- Mo₅N₆ (space group P6₃/mcm): HSE06 calculated electronic band gap 0.00 eV
- MgLi₆Te₄ (space group Cmcm): HSE06 calculated electronic band gap 3.24 eV
- ZnCu₂Ca₂SrSi₃ (space group Cmcm): LDA calculated electronic band gap 0.00 eV
- Chevrel-phase Mo₃S₄: HSE06 calculated electronic band gap 0.00 eV [observed: band gap 0 eV (Mo6PbS8 type, a metal, no gap)]
- Ga₂S₃ (gallium(III) sulfide) (space group R3m): rev-vdW-DF2 calculated electronic band gap 1.54 eV [observed: Ga2S3 (monoclinic, Cc): band gap 3.05 eV (single crystal, 300 K, thermoreflectance)]
- Ga₂₆LaAs₂₇ (space group F4̄3m): r2SCANh calculated electronic band gap 1.36 eV
- SnSc₁₅YSi₁₅O₅₆ (space group P1): HSE06 calculated electronic band gap 5.66 eV
- ScI₂Cl (space group C2/m): r2SCAN+rVV10 calculated electronic band gap 2.29 eV